Calculations on Mg₇ZnO₈ (Cmmm, no. 65) with DFT-r2SCAN yield a calculated widest DOS gap near the Fermi level EF of 4.745 eV and a calculated HOMO-LUMO gap of 4.745 eV.
With DFT-PBE, we obtain for the point defect Sn_In (site 1 of 2) in In₂GaAlS₆ (R3, no. 146) (1 in 6) a calculated widest DOS gap near the Fermi level EF of 0.711 eV and a calculated HOMO-LUMO gap of 0.000 eV.
In experiments on unstrained SiC (4H, P63mc), the band gap is 3.3 eV. Calculations on 4H-SiC (under -0.75% of biaxial strain in the (0001) plane) with HSE03 yield a calculated widest DOS gap near the Fermi level EF of 2.866 eV and a calculated HOMO-LUMO gap of 2.866 eV.
With DFT-HSE06, we obtain for YSc2InN4 (I-4m2) a calculated widest DOS gap near the Fermi level EF of 1.793 eV and a calculated HOMO-LUMO gap of 1.793 eV.
With DFT (LDA), we obtain for the point defect Sb_Sn in Sn₂GeSiO₈ (C2/m, no. 12) (1 in 6) a calculated widest DOS gap near the Fermi level EF of 1.261 eV and a calculated HOMO-LUMO gap of 0.000 eV.
Calculations on InAl₂N₃ (P3m1, no. 156) with DFT-PBEsol yield a calculated widest DOS gap near the Fermi level EF of 0.593 eV and a calculated HOMO-LUMO gap of 0.593 eV.
Measurements on Ga3AlN4 (alloy, P63mc) find a band gap of 3.95 eV (film, 106 nm, 300 K, spectroscopic ellipsometry). Calculations on the point defect Ga_Al× in Ga₃AlN₄ (P4̄3m, no. 215) (32-atom cell) with DFT-PBEsol yield a calculated widest DOS gap near the Fermi level EF of 2.189 eV and a calculated HOMO-LUMO gap of 2.189 eV.
Calculations on the point defect V_O× (site 5 of 5) in LaAs₃O₉ (C222₁, no. 20) (26-atom cell) with HSE06@PBE yield a calculated widest DOS gap near the Fermi level EF of 4.552 eV and a calculated HOMO-LUMO gap of 4.552 eV.
Calculations on the point defect V_O× (site 2 of 6) in Pb₃ZrTi₂O₉ (P4mm, no. 99) (30-atom cell) with DFT-PBEsol yield a calculated widest DOS gap near the Fermi level EF of 1.544 eV and a calculated HOMO-LUMO gap of 0.000 eV.
Measurements on MgZnO2 (alloy, P63mc) find a band gap of 4.5 eV (film). With revTPSS, we obtain for the point defect N_O (next to 1 Mg and 3 Zn) in MgZnO₂ (P3m1, no. 156) (8.33% N) a calculated widest DOS gap near the Fermi level EF of 1.026 eV and a calculated HOMO-LUMO gap of 0.000 eV.
Calculations on the point defect V_Se× in K₂Se (I4/mmm, no. 139) (under +1.5% of biaxial strain in the (001) plane, 24-atom cell) with HSE06@PBE yield a calculated widest DOS gap near the Fermi level EF of 2.076 eV and a calculated HOMO-LUMO gap of 0.820 eV.
With DFT (LDA), we obtain for the point defect In_Zn× in a sheet of ZnIn₂S₄ (28-atom cell) a calculated widest DOS gap near the Fermi level EF of 0.493 eV and a calculated HOMO-LUMO gap of 0.000 eV.
With DFT (LDA), we obtain for the point defect S_Se× in Sn₄SSeTe₂ (P2/m, no. 10) (under -1.5% of biaxial strain in the (001) plane (on the ordered crystal's own axes), 32-atom cell) a calculated widest DOS gap near the Fermi level EF of 0.202 eV and a calculated HOMO-LUMO gap of 0.202 eV.
With HSEsol, we obtain for the point defect Fᵢ× in LiLa₄CuO₈ (Cmmm, no. 65) (28-atom cell) (remark: doubtful) a calculated widest DOS gap near the Fermi level EF of 1.633 eV.
Calculations on the point defect V_F× (3-fold site) in neighborite (NaMgF₃) (40-atom cell) with DFT-r2SCAN yield a calculated widest DOS gap near the Fermi level EF of 5.696 eV and a calculated HOMO-LUMO gap of 1.192 eV.
Calculations on the point defect Sb_Te (site 2 of 4) in WMo₃Te₈ (P6̄m2, no. 187) (4.17% Sb) with rev-vdW-DF2 yield a calculated widest DOS gap near the Fermi level EF of 0.299 eV and a calculated HOMO-LUMO gap of 0.000 eV.
With PBE+D3, we obtain for Li4AgF5 (R-3m) a calculated widest DOS gap near the Fermi level EF of 2.247 eV and a calculated HOMO-LUMO gap of 2.247 eV.
Calculations on a neutral Sr interstitial in Ba2SrHfTi2O9 (P3m1) (30-atom cell) with DFT-PBEsol yield a calculated widest DOS gap near the Fermi level EF of 2.294 eV and a calculated HOMO-LUMO gap of 0.000 eV.
Calculations on SrMg₂As₂ (P3̄m1, no. 164) (under -3% of biaxial strain in the (0001) plane (on the ordered crystal's own axes)) with DFT (LDA) yield a calculated widest DOS gap near the Fermi level EF of 1.376 eV and a calculated HOMO-LUMO gap of 1.376 eV.
When MoSSe (Janus 1H monolayer, P3m1) is measured, the optical gap is 1.75 eV (monolayer, 77 K, photoluminescence). Calculations on MoSSe (P6̄m2, no. 187) with DFT (LDA) yield a calculated widest DOS gap near the Fermi level EF of 0.662 eV and a calculated HOMO-LUMO gap of 0.662 eV.
With DFT (LDA), we obtain for Na₄TlCl₄Br (R3̄m, no. 166) a calculated widest DOS gap near the Fermi level EF of 3.303 eV and a calculated HOMO-LUMO gap of 3.303 eV.
Calculations on the point defect In_Si (site 5 of 7) in SnSi₇C₈ (P3m1, no. 156) (14.3% In) with DFT-PBE (remark: doubtful: the cells may be in different spin or electronic states, so their differences needn't come from the stated change) yield a calculated widest DOS gap near the Fermi level EF of 0.215 eV.
In the lab, undoped MgO (Fm-3m) shows a band gap of 7.67 eV (ground-state structure, not zinc-blende). With PBEsol+D3(BJ), we obtain for P substituting for O in MgO (Fm-3m) (1 in 16) a calculated widest DOS gap near the Fermi level EF of 2.868 eV and a calculated HOMO-LUMO gap of 0.000 eV.
With r2SCAN+D4, we obtain for Na₄Br₃Cl (P4/mmm, no. 123) (under +1% of biaxial strain in the (001) plane) a calculated widest DOS gap near the Fermi level EF of 5.183 eV and a calculated HOMO-LUMO gap of 5.183 eV.